Simulation summary

## Co$_{4}$Nb$_{3}$TaGe$_{4}$ (P$\bar{4}$3m, cubic)
SevenNet-0 (machine-learned potential) results
atomic volume: 16.0 Å³/atom

## Mn$_{2}$CaAs$_{2}$ (P2$_{1}$/m, monoclinic)
PBEsol results
remark: doubtful
atomic volume: 17.2 Å³/atom

## CaRhSn3 (I4mm)
r2SCAN results
atomic volume: 24.9 Å³/atom

## Ta4Ti3 (P6/mmm)
SevenNet-l3i5 (machine-learned potential) results
atomic volume: 17.7 Å³/atom

## CoNiAs (P-62m)
PET-OMat-S (machine-learned potential) results
atomic volume: 12.2 Å³/atom

## IrAlLi$_{2}$O$_{4}$ (P2/m, monoclinic), (100) biaxial strain, ε = -1%
vdW-DF-cx results
atomic volume: 9.0 Å³/atom

## AuCd-type PtNb
r²SCAN+D3(BJ) results
atomic volume: 16.0 Å³/atom

## SiTe2 (I-42d), -1.6% uniaxial strain along [001]
LDA results
remark: doubtful: it relaxed to a cell whose proportions differ from the given one's by over 8%
atomic volume: 30.6 Å³/atom

## Zn$_{2}$PdZr$_{3}$ (P4/mmm, tetragonal)
r2SCAN results
atomic volume: 18.4 Å³/atom

## InAl3PSb3 (R3m)
rev-vdW-DF2 results
atomic volume: 29.0 Å³/atom

## Au$_{2}$NaKTe$_{2}$ (Amm2, orthorhombic)
PBEsol results
remark: doubtful: it relaxed to a cell whose proportions differ from the given one's by over 8%
atomic volume: 32.0 Å³/atom

## GaAlPt$_{5}$ (P4/mmm, tetragonal)
MS-PBEl results
atomic volume: 15.4 Å³/atom

## C$_{3}$BrN (P2$_{1}$/m, monoclinic)
r²SCAN+D3(BJ) results
remark: doubtful: it relaxed to a cell whose proportions differ from the given one's by over 8%
atomic volume: 18.6 Å³/atom

## Y₂LuAlS₆ (R3)
r²SCAN+SOC results
atomic volume: 22.6 Å³/atom

## V$_{3}$Ba$_{2}$O$_{9}$ (P2$_{1}$, monoclinic), +2.25% strain applied along the [001] axis
PBEsol results
atomic volume: 14.8 Å³/atom
experiment: unstrained V3Ba2O9 (P21): volume 14.70 Å³/atom (diffraction)

## MgCd5S4TeSe (Cm)
PBEsol results
atomic volume: 26.4 Å³/atom

## Al$_{4}$SrBaS$_{4}$Se$_{4}$ (C222, orthorhombic), under 6 GPa pressure
PBEsol+D3 results
atomic volume: 22.2 Å³/atom

## PtRu (Pm$\bar{3}$m, cubic)
TM results
atomic volume: 14.6 Å³/atom

## CrC$_{2}$ (P6/mmm, hexagonal)
OFR2 results
remark: not the ground state
atomic volume: 8.0 Å³/atom

## ZnAu$_{2}$GeSe$_{4}$ (I$\bar{4}$2m, tetragonal)
PET-OMat-S (machine-learned potential) results
atomic volume: 25.6 Å³/atom

## CuAl7 (Pmmm)
r2SCAN results
atomic volume: 15.3 Å³/atom

## In5GaP6 (C222)
r2SCAN results
atomic volume: 24.8 Å³/atom

## TiGe$_{2}$ (I4/mmm, tetragonal)
PBEsol results
atomic volume: 15.7 Å³/atom
experiment: TiGe2 (Fddd): volume 15.97 Å³/atom (diffraction)

## chalcopyrite ZnGeSb$_{2}$ (I$\bar{4}$2d, tetragonal), (001) biaxial strain, ε = -3%
HSE06 results
atomic volume: 27.7 Å³/atom